DFT results

DFT-r2SCAN run on monoclinic Mn₄Ni₇Cu₂Ge₃ (space group Cm, #8) finished: magnetic moment = 1.13 μB/atom
DFT-r2SCAN run on cubic Cs₂HgInBr₆ (space group Fm3̄m, #225) finished: magnetic moment = 0.00 μB/atom
DFT-PBE run on tetragonal Dy₃Ga₂ (space group P4/mbm, #127), non-spin-polarized finished: formation energy from the elements = -0.52 eV per atom
DFT-r2SCAN run on tetragonal NbGaAl₂ (space group I4/mmm, #139) finished: density ρ = 5.70 g cm⁻³, formation energy with respect to competing phases = -12 meV atom⁻¹, cohesive energy E_c = 4.58 eV per atom, total DOS at the Fermi energy = 0.09 per eV per atom
rev-vdW-DF2 run on monoclinic Cs₂SnGeF₆ (space group Pm, #6) finished: density ρ = 4.06 g cm⁻³
r²SCAN+U run on monoclinic Co₃TeO₆ (space group C2/c, #15) finished: bulk elastic modulus = 135 GPa
r²SCAN+rVV10 run on double perovskite Cs₂BiCuCl₆ finished: density ρ = 4.42 g cm⁻³, formation energy with respect to competing phases = 2 meV atom⁻¹, cohesive energy E_c = 3.24 eV per atom
DFT-HSE06 run on rhombohedral Rb₂KYF₆ (space group R3, #146) finished: calculated band gap = 8.32 eV
r²SCAN+rVV10 run on Cd(OH)Cl·2H2O (space group P1) finished: density ρ = 3.19 g cm⁻³, formation energy with respect to competing phases = 30 meV atom⁻¹, cohesive energy E_c = 3.43 eV per atom
r²SCAN+U run on TlVCl3 (space group Pm-3m) finished: shear elastic modulus = 23 GPa, modulus of elasticity = 58 GPa
r²SCAN+rVV10 run on RbS (space group P63/mmc) finished: mean atomic volume = 32.5 Å³ per atom [experiment: RbS (R-3m): volume 39.38 Å³/atom (diffraction)]
DFT-r2SCAN run on rhombohedral ScTiCu₃Al (space group R3m, #160), element: H finished: average binding energy of inserted H = 0.31 eV
DFT-r2SCAN run on tetragonal Ca₃Be₂Si₂B₁₂ (space group I4/mmm, #139) finished: mean atomic volume = 11.5 Å³ per atom
DFT-HSE06 run on cubic double perovskite Sr₂CrMoO₆ finished: mean atomic volume = 12.0 Å³ per atom
DFT-PBE run on orthorhombic K₂CuVS₄ (space group Fddd, #70) finished: mean atomic volume = 25.9 Å³ per atom
DFT-r2SCAN run on Ni2Ga5 (space group R-3m), no spin finished: mean atomic volume = 15.3 Å³ per atom